Computed values

With PET-MAD-S 1.6 (machine-learned potential), we obtain for CuGaSi in P4/nmm, tetragonal (-1.5% (001) biaxial strain) a volume of 15.5 Å³ per atom.
With DFT (PBEsol), we obtain for InGa<sub>2</sub>Al<sub>3</sub>P<sub>6</sub> in Pm, monoclinic (+1% (010) biaxial strain) a volume of 21.4 Å³ per atom.
With r2SCAN meta-GGA, we obtain for HfZrCN in P3m1 (+2.4% uniaxial strain along [1-100]) a volume of 12.5 Å³ per atom.
With MACE-MPA-0 (machine-learned potential), we obtain for Na<sub>3</sub>WN<sub>3</sub> in Cc, monoclinic (+0.5% (010) biaxial strain) a volume of 16.0 Å³ per atom. When unstrained Na3WN3 (Cc) is measured, the volume is 15.37 Å³/atom (293 K, diffraction).
Calculations on MnFe<sub>2</sub>Pt in P-6m2, hexagonal with WC (remark: doubtful) yield a volume of 11.9 Å³ per atom.
With PBE+U, we obtain for VI<sub>3</sub>O<sub>9</sub> in P6<sub>3</sub>, hexagonal a volume of 15.9 Å³ per atom.
Calculations on TiNb<sub>3</sub>Ru<sub>4</sub> in Cmmm, orthorhombic (uniaxially strained by -2% along [100]) with SevenNet-l3i5 (machine-learned potential) yield a volume of 15.7 Å³ per atom.
With PET-OMat-S (machine-learned potential), we obtain for ZnSiN<sub>2</sub> in P3m1, trigonal (+1.2% (0001) biaxial strain) a volume of 11.0 Å³ per atom.
With PET-OMAD-S (machine-learned potential), we obtain for ordered W<sub>0.5</sub>Mo<sub>0.5</sub>GeSi in Amm2, orthorhombic (+1% (001) biaxial strain) a volume of 14.3 Å³ per atom.
Calculations on CaMnSi in P4/nmm, tetragonal with MACE-MPA-0 (machine-learned potential) (remark: doubtful: it relaxed to a cell whose proportions differ from the given one's by over 8%) yield a volume of 20.7 Å³ per atom. In the lab, it shows a volume of 20.82 Å³/atom (diffraction).
With DFT (PBEsol), we obtain for TiFeTe in F-43m, cubic a volume of 16.3 Å³ per atom.
Calculations on Ga3B3N5P in P3m1 with rev-vdW-DF2 yield a volume of 13.7 Å³ per atom.
With r2SCAN meta-GGA, we obtain for BaCuRuAs2 in I-4m2 (+1% uniaxial strain along [001]) a volume of 21.4 Å³ per atom.
With DFT (PBEsol), we obtain for ordered Ga<sub>0.75</sub>Al<sub>0.25</sub>N in Pm, monoclinic (+1% (001) biaxial strain) a volume of 11.3 Å³ per atom.
With DFT (PBE), we obtain for PbSi3CGe3 in R3m (at 1.5 GPa) a volume of 20.2 Å³ per atom.
With r2SCAN meta-GGA, we obtain for t-ZrO<sub>2</sub> a volume of 11.3 Å³ per atom. When ZrO2 (P42/nmc) is measured, the volume is 11.16 Å³/atom (diffraction).